Computed values

* Sr2HfNbO6 (No. 123): PBEsol volume 13.4 Å³/atom
* alpha-CsCl (Pm-3m): r2SCAN volume 35.5 Å³/atom; vs measured: volume = 35.04 Å³/atom (diffraction)
* Pb3GeS4 (No. 123): SevenNet-0 (machine-learned potential) volume 25.7 Å³/atom
* HfMo2CN2 (P-3m1): PBEsol density of states within about 0.2 eV of the Fermi level 0.500 states/eV per atom
* In6PtGe2O9 (Fm-3m), +1% biaxial strain in the (001) plane: PBE energy relative to the unstrained cell 1.108 meV/atom, mean in-plane stress, positive in tension 1.442 GPa
* MoAl2 (No. 225): LDA (remark: doubtful) energy of formation 0.52 eV/atom
* InAl11 (No. 38): PBEsol density 3.334 g/cm³, mean distance to the nearest neighbour 2.820 Å, lattice constant a 9.519 Å, lattice constant b 2.894 Å, lattice constant c 14.88 Å, mean distance from the In site to its 12 nearest neighbours 2.959 Å
* ScGaO3 (R3c): PBEsol volume 10.6 Å³/atom
* Mn2Fe2CoNi3 (No. 99), under 10 GPa: MEAM (force field) volume 11.0 Å³/atom
* ordered Mg0.75Zn0.25O (No. 12), ordering with C2/m symmetry, 46% of pairs unlike: PBEsol density 4.449 g/cm³, mean distance to the nearest neighbour 2.104 Å, lattice constant a 10.35 Å, lattice constant b 5.975 Å, lattice constant c 5.178 Å, β of the conventional cell 109.4 °
* MnIrAl2 (No. 123): SevenNet-0 (machine-learned potential) volume 13.5 Å³/atom
* Ba2NbSnO6 (No. 123), under 5 GPa: PBE change in volume -4.344 %
* ordered Ge0.5Si0.5O2 (No. 65): rigid-ion Morse (force field) shear modulus (Hill average) 150.4 GPa, Young's modulus (Hill average) 385.6 GPa
* LiIrAl2 (No. 225): PBEsol density 7.759 g/cm³, mean distance to the nearest neighbour 2.601 Å, lattice constant a 6.006 Å, mean distance from the Al site to its 8 nearest neighbours 2.601 Å; vs measured: a = 6.006 Å (diffraction)
* NbMoN2 (No. 187): PET-OMat-S (machine-learned potential) volume 10.6 Å³/atom
* RuCo2NiSi4 (No. 166), [11-20] axis strained uniaxially by -3.6%: MACE-MPA-0 (machine-learned potential) energy relative to the unstrained cell 5.419 meV/atom, uniaxial stress, positive in tension -4.000 GPa